Formula & Symmetry & Case & Functional & Remark & Bulk modulus [GPa] & experiment \\
\hline
Nb3TaN4 & C2/m & - & MACE-MPA-0 (machine-learned potential) & - & 274 & - \\
AlIn2N3 & I-4m2 & - & GGA-PBEsol & - & 155 & - \\
AlIn3O6 & R3 & - & SevenNet-l3i5 (machine-learned potential) & - & 164 & - \\
Sc4LuN5 & I4/m & - & GGA-PBEsol & - & 206 & - \\
CoPtFe2 & Pmm2 & - & EAM (force field) & - & 172 & - \\
CdHgSSe & P3m1 & - & Stillinger-Weber (force field) & - & 59 & - \\
Ni8CoFe2Cr & P4/mmm & - & MEAM (force field) & - & 187 & - \\
SrNbO2Te & P4/mmm & - & MACE-MPA-0 (machine-learned potential) & - & 90 & - \\
rock-salt InN & Fm-3m & - & AM05 & - & 178 & bulk modulus 170 GPa (rocksalt) \\
CuAgBr2 & P3m1 & - & LDA & - & 51 & - \\
GaFe3Ta2 & P6_3/mmc & - & PET-OMat-S (machine-learned potential) & - & 193 & - \\
PdCd & P-6m2 & - & CHGNet 0.3.0 (machine-learned potential) & - & 106 & - \\
alpha-GeTe & R3m & - & RPBE & - & 24 & bulk modulus 49.9 GPa \\
TiRhAl & P3m1 & - & MACE-MPA-0 (machine-learned potential) & - & 100 & - \\
zinc-blende GaN & F-43m & - & GFN1-xTB (tight binding) & - & 97 & GaN (wurtzite, P63mc): bulk modulus 210 GPa (Brillouin scattering) \\
GaSc & Pm-3m & - & r²SCAN & - & 86 & - \\
Mo5W3N8 & P3m1 & - & PET-OMat-S (machine-learned potential) & - & 361 & - \\
Zn3Cd5SSe7 & R3m & - & Stillinger-Weber (force field) & - & 59 & - \\
AlGa2In3P6 & Cm & - & MACE-MPA-0 (machine-learned potential) & - & 77 & - \\
ZrTiPb2O6 & Amm2 & - & MACE-MPA-0 (machine-learned potential) & doubtful: it relaxed to a cell whose proportions differ from the given one's by over 8% & 65 & PbZr0.5Ti0.5O3 (alloy): bulk modulus 76 GPa (ceramic, sample possibly porous) \\
InAl3La2 & Pmm2 & - & GGA-PBEsol & - & 65 & - \\
Hg6S4SeTe & P3m1 & - & GGA-PBEsol & - & 54 & - \\
GaAl3Cu4O8 & P-3m1 & - & MACE-MPA-0 (machine-learned potential) & - & 159 & - \\
Cu3SbTe4 & Pm-3m & - & PET-OMat-S (machine-learned potential) & - & 65 & - \\
half-Heusler LiZnAs & F-43m & - & rSCAN & - & 61 & - \\
AlGa3InAs5 & Imm2 & - & SevenNet-0 (machine-learned potential) & - & 55 & - \\
B2 AuZn & Pm-3m & - & rSCAN & - & 135 & bulk modulus 138.4 GPa (single crystal, from measured elastic constants) \\
Ti3ZrSi4 & Pm & - & PET-OMat-S (machine-learned potential) & - & 142 & - \\
TiN & Fm-3m & with the lattice vectors of ScN & MACE-MPA-0 (machine-learned potential) & - & 121 & unstrained TiN (cubic, Fm-3m): bulk modulus 325 GPa \\
InTi3N4 & Pm-3m & with the lattice vectors of Hf3InN4 & MACE-MPA-0 (machine-learned potential) & - & 128 & - \\
TiFe2Co2Ni7 & P-4m2 & - & MACE-MPA-0 (machine-learned potential) & - & 201 & - \\
Ga8SrBa & C2/m & - & PET-MAD-S 1.6 (machine-learned potential) & - & 50 & - \\